DFT results

Compound & Symmetry & Case & Method & Remark & Result & measured \\
\hline
monoclinic Zn$_2$HfSnO$_6$ & #14 & +1.5% biaxial strain in the (010) plane & GGA-PBEsol & - & theoretical smallest direct gap 2.229 eV & - \\
monoclinic AlGaPAs & #8 & - & GGA-PBEsol & - & hole mass (harmonic mean over directions) 0.213 m_e & - \\
ReNbS$_2$Te$_2$ & - & ultrathin sheet & GGA-PBEsol & - & formation energy -0.55 eV/atom & - \\
BAlNSb & R3m & at 4 GPa & GGA-PBEsol & - & volume 13.1 Å³/atom & - \\
fluorite-type lutetium dihydride & - & - & GGA-PBE & - & density of states within about 0.2 eV of the Fermi level 0.189 states/eV per atom; mean Fermi velocity 7.295 10⁵ m/s & - \\
GaGeSiO6 & P2 & -0.75% biaxial strain in the (010) plane & LDA & - & density of states within about 0.2 eV of the Fermi level 0.871 states/eV per atom; energy relative to the unstrained cell 0.363 meV/atom; mean in-plane stress, positive in tension -0.365 GPa & - \\
tetragonal Cs$_2$PbSnCl$_6$ & #83 & - & PBE0@PBE & - & theoretical smallest direct gap 2.767 eV & - \\
monoclinic Ge$_2$Sb$_2$Se$_5$ & #8 & - & HSE06 & - & theoretical smallest direct gap 0.397 eV & - \\
Sb2S2Te & I41md & - & GGA-PBEsol & - & electron effective mass 0.56 m_e & - \\
tetragonal PbFeZr$_2$O$_6$ & #123 & - & LDA & - & theoretical band gap 0.00 eV & - \\
cubic Sr$_2$HfTiO$_6$ & #225 & +0.8% biaxial strain in the (111) plane & MACE-MPA-0 (machine-learned potential) & - & energy relative to the unstrained cell 1.647 meV/atom; mean in-plane stress, positive in tension 2.486 GPa & - \\
trigonal NbWSSe$_3$ & #156 & +1% biaxial strain in the (0001) plane & GFN1-xTB (tight binding) & - & density of states within about 0.2 eV of the Fermi level 0.810 states/eV per atom; energy relative to the unstrained cell 1.947 meV/atom; mean in-plane stress, positive in tension 1.595 GPa & - \\
hexagonal SrAuAs & #194 & +3% biaxial strain in the (10-10) plane, other dimensions held & vdW-DF-C09 & without LO-TO splitting & highest zone-center phonon 159 cm-1 & - \\
hexagonal TbInAs & #187 & - & LDA & - & density of states within about 0.2 eV of the Fermi level 2.421 states/eV per atom; mean Fermi velocity 1.194 10⁵ m/s; spin polarisation near the Fermi level -76.78 %; largest spin moment on one atom 6.524 μB & - \\
orthorhombic ZnSiN2 & Pna21 & - & GGA-PBE & - & theoretical smallest direct gap 3.486 eV & - \\
orthorhombic Mo$_2$HfTiO$_8$ & #71 & - & GGA-PBEsol & - & density of states within about 0.4 eV of the Fermi level 0.459 states/eV per atom; spin polarisation near the Fermi level 62.18 %; largest spin moment on one atom 1.536 μB & - \\
orthorhombic AgBi$_2$Au & #65 & on the lattice of AgIn2Au & LDA & - & mean distance to the nearest neighbour 2.774 Å; mean distance from the Bi site to its 10 nearest neighbours 3.002 Å & - \\
CuWS4 & P-1 & - & LDA & - & formation energy -0.56 eV/atom & - \\
YScTi2O7 & C2 & +1% uniaxial strain along [100] & GGA-PBEsol & - & volume 13.7 Å³/atom & - \\
orthorhombic V$_2$SeO$_4$F$_2$ & #74 & - & PBE+U & - & magnetic moment 0.44 μB/atom & - \\
beta-Zn2V2O7 & C2/m & +2% biaxial strain in the (010) plane & AM05+U & - & electron effective mass 1.34 m_e & - \\
orthorhombic NiCdPb$_8$ & #21 & on the lattice of NiCdSn8 & GGA-PBEsol & - & density of states within about 0.2 eV of the Fermi level 0.462 states/eV per atom & - \\
molybdenum diselenide & - & ultrathin sheet, -1.2% uniaxial strain in its plane, at right angles to a shortest lattice vector & GGA-PBEsol & - & energy relative to the unstrained cell 1.741 meV/atom; uniaxial stress, positive in tension -1.411 N/m & - \\
orthorhombic ThMnSe$_3$ & #63 & - & LDA & not the ground state; doubtful: it includes the strain energy of another functional's geometry & formation energy -1.08 eV/atom & - \\
GeSi2N4 & I-42d & - & GGA-PBE & - & static dielectric constant 10.2 & - \\
BiGaSe$_2$Te & - & ultrathin sheet & revPBE & - & work function 5.19 eV & - \\
indium sulfide & - & ultrathin sheet, on the lattice of Sb2S3 & PBE+D4 & - & ionization potential 6.09 eV & - \\
BaSc2ZrO6 & P4/mmm & - & SevenNet-0+D3(BJ) (machine-learned potential) & without LO-TO splitting & highest zone-center phonon 830 cm-1 & - \\
tetragonal Na$_3$ZnCl$_5$ & #140 & - & GGA-PBEsol & - & hole mass (harmonic mean over directions) 2.250 m_e & - \\
orthorhombic ordered NbW$_{0.5}$Mo$_{0.5}$ & #25 & +2% biaxial strain in the (001) plane, other dimensions held & GGA-PBE & - & mean distance to the nearest neighbour 2.794 Å; shortest distance from Nb to its first shell of neighbours 2.804 Å; longest distance from Nb to its first shell of neighbours 3.319 Å & - \\
Li3Pb & Fm-3m & - & r2SCAN+D3(BJ) & - & volume 17.9 Å³/atom & volume = 18.69 Å³/atom (diffraction) \\
Fe2PtNi & Pmm2 & - & EAM (force field) & - & volume 11.7 Å³/atom & - \\